Simulation summary

TmPtSn (space group P-62m) by r²SCAN => volume 21.0 Å³/atom
Hf4Co2In3Ga2 (space group P2/m) by r²SCAN => volume 18.6 Å³/atom
Ca(BF4)3 (space group P6_3/m) by r²SCAN => volume 12.5 Å³/atom
RbAg2CuSe2 (space group Pnnm) by r2SCAN+rVV10 => volume 25.4 Å³/atom
CsSnMoF6 (space group Imma) by r2SCAN+U => volume 19.1 Å³/atom
C11H15N3O6 (space group P-1) by r2SCAN+rVV10 => volume 8.7 Å³/atom
potassium fluoride (space group Fm-3m) by r²SCAN => volume 18.8 Å³/atom; vs observed: volume 19.11 Å³/atom (diffraction)
Ti4VS8 (space group C2/m) by r²SCAN => volume 18.2 Å³/atom